Simulation summary

Ru$_4$OsCrTa$_6$ (space group No. 71), under an applied pressure of 3 GPa | GGA-PBEsol | volume 15.1 A^3/atom
NbTaMg$_4$O$_9$ (space group No. 158) | GGA-PBEsol | volume 10.7 A^3/atom
Mn2Cd5Ga (space group Pbam) | r²SCAN | volume 18.9 A^3/atom
RuSb (space group No. 62), under biaxial strain of +2.4% in the (010) plane | GGA-PBEsol | volume 18.2 A^3/atom [experiment: unstrained RuSb (Pnma): volume = 18.15 Å³/atom (diffraction)]
In4Sn4SbAs3 (space group P-43m) | PET-OMAD-S (machine-learned potential) | volume 28.7 A^3/atom
Hg$_2$MgSe$_3$ (space group No. 164) | SCAN+rVV10 | volume 22.5 A^3/atom
AlRh$_2$Fe (space group No. 123) | GGA-PBEsol | volume 13.0 A^3/atom
Pt$_7$Cr (space group No. 139) | GGA-PBEsol | volume 14.7 A^3/atom